Calculated properties

## CoPt2PdSi4 in Pm
PBEsol results
volume per atom: 13.9 Å3/atom

## Y3Mn2In3 in P-62m
r2SCAN results
magnetic moment per atom: 0.85 μB per atom

## zinc-blende ZnS in F-43m
rVV10 results
volume per atom: 20.3 Å3/atom
measured: volume 20.51 Å³/atom (diffraction)

## VNi3Se4 in P-42m
HSEsol results
volume per atom: 18.0 Å3/atom

## Y4ScSb5 in I4/m
HSE06 results
density of states N(E) averaged over approximately EF ± 0.2 eV: 0.100 states/eV per atom

## As2Se5 in C2/m
HSE06+D3(BJ) results
remark: doubtful: it includes the strain energy of another functional's geometry
heat of formation: 0.01 eV per atom

## orthorhombic CuGeO3 in Pmma, +3% shear strain between [001] and [100]
HSE06+D3(BJ) results
highest spin moment of any atom: 0.756 Bohr magnetons

## NaLiCoS2 in Cm
B3PW91 results
highest spin moment of any atom: 2.480 Bohr magnetons

## C8H6O4S2W in P-1, at 1 GPa
r2SCAN0 results
theoretical min. direct gap: 3.294 eV

## C12H14N4O6Zn in P-1
HSE06+D3(BJ) results
remark: doubtful: it includes the strain energy of another functional's geometry
heat of formation: -0.43 eV per atom

## Ni5Co2SiGe3 in P3m1, +3.6% shear strain between [1-100] and [11-20]
r2SCAN results
theoretical E_gap: 0.00 eV

## YAlCO in R-3m
LAK results
harmonic mean of the directional hole effective masses: 0.415 m₀

## BaAl4 in I4/mmm, +0.75% biaxial strain in the (001) plane
PET-OMAD-S (machine-learned potential) results
remark: without LO-TO splitting
highest phonon wavenumber at q = 0 (without LO–TO splitting): 318 cm⁻¹

## Cs3ScF6 in Fm-3m, on the lattice of Rb3ScF6
HSE06 results
theoretical min. direct gap: 8.751 eV
median energy of optical transitions: 15.04 eV

## B2PN in Amm2
rev-vdW-DF2 results
frequency of the lowest Γ-point optical mode (negative values denote imaginary frequencies): 121.9 cm⁻¹
strong-absorption onset (α = 10 μm⁻¹): 1.821 eV
reflectance R at λ = 589 nm: 34.26 %
index of refraction at 589 nm: 3.629
imaginary part of the refractive index at 589 nm: 0.807
index of refraction at 193 nm: 2.255

## Cs2HfF4I2 in I4/mmm
DD-RSH-CAM results
theoretical min. direct gap: 7.573 eV